First-principles data

With rev-vdW-DF2, we obtain for NbReS₄ (P6̄m2) (P = 2 GPa) a V/N of 17.7 Å^3/atom.

With DFT-PBEsol, we obtain for AlB2-type B₂Ti (P6/mmm) (P = 12 GPa) a V/N of 8.0 Å^3/atom. When B2Ti (P6/mmm) at ambient pressure is measured, the volume is 8.59 Å³/atom (diffraction).

With PBE+D3(BJ), we obtain for BiS₃Sb (C2/m) a V/N of 24.0 Å^3/atom.

With DFT-PBEsol, we obtain for Ag₂S (Cmce) a V/N of 17.7 Å^3/atom. In experiments on Ag2S (P21/c), the volume is 18.93 Å³/atom (diffraction).

With PET-OMat-S (machine-learned potential), we obtain for MnO₆Se₂ (P2₁/c) (+1.5% [001] uniaxial strain) a V/N of 14.8 Å^3/atom.

Calculations on Ca3Ag3AsP2 (P-62m) (P-62m order with 44% unlike pairs) with DFT-r2SCAN yield a V/N of 20.4 Å^3/atom.

Calculations on Mg₂O₃Zn (P3̄m1) (biaxial ε_∥ = -2%, (0001) plane) with DFT (LDA) yield a V/N of 8.9 Å^3/atom.

Calculations on BiGeSbTe₄ (I4̄m2) (P = 0.5 GPa) with DFT-PBE yield a V/N of 32.8 Å^3/atom.

With rVV10, we obtain for anti-NiAs-type NNb a V/N of 11.0 Å^3/atom. In experiments on NNb (P63/mmc), the volume is 10.55 Å³/atom (diffraction).

Calculations on Hg4TeSSe2 (Pm) with AM05 yield a V/N of 29.8 Å^3/atom.

With SevenNet-0 (machine-learned potential), we obtain for SnGe3 (R3m) (-1% biaxial strain in the (0001) plane) a V/N of 26.6 Å^3/atom.

Calculations on Al₄Co (Ccce) with PET-OMat-S (machine-learned potential) yield a V/N of 16.4 Å^3/atom.

Calculations on HfNbN2 (P-6m2) (+1% uniaxial strain along [11-20]) with DFT-PBEsol yield a V/N of 11.0 Å^3/atom.

Calculations on sulvanite-type Cu₃NbS₄ (+2% [001] uniaxial strain) with MACE-MPA-0 (machine-learned potential) yield a V/N of 21.7 Å^3/atom. Measurements on unstrained Cu3NbS4 (P-43m) find a volume of 20.80 Å³/atom (294 K, diffraction).

With r2SCAN+rVV10, we obtain for WMoS4 (P-6m2) a V/N of 18.1 Å^3/atom.

With DFT-PBEsol, we obtain for LaBi3 (Pm-3m) a V/N of 30.1 Å^3/atom.

Calculations on β-quartz O₂Si (+1% [112̄0] uniaxial strain) with PET-OMAD-S (machine-learned potential) yield a V/N of 13.9 Å^3/atom. Measurements on unstrained O2Si (P6222) find a volume of 13.23 Å³/atom (diffraction).

Calculations on ZrTi2Cr2N5 (R3m) (+3% uniaxial strain along [0001]) with PET-OMat-S (machine-learned potential) yield a V/N of 9.9 Å^3/atom.

With DFT-PBE, we obtain for CoNiPt₂Si₄ (Pm) (biaxial ε_∥ = +4.5%, (001) plane) a V/N of 14.3 Å^3/atom.

With DFT-PBEsol, we obtain for CrN₃TiV (P3̄m1) a V/N of 8.8 Å^3/atom.

Calculations on HfMoSe4 (P4/mmm) with DFT-PBE yield a V/N of 22.2 Å^3/atom.

Calculations on ordered Ga₀.₂Al₀.₈As (R3m) (+2.4% [0001] uniaxial strain) with DFT (LDA) yield a V/N of 22.6 Å^3/atom.

With PBE+D3(BJ), we obtain for Bi₃SeTe₂ (P3m1) a V/N of 32.1 Å^3/atom.

Calculations on CoFe (P6̄m2) with MACE-MPA-0 (machine-learned potential) yield a V/N of 11.6 Å^3/atom. Experiment gives CoFe (Pm-3m) a volume of 11.66 Å³/atom (diffraction).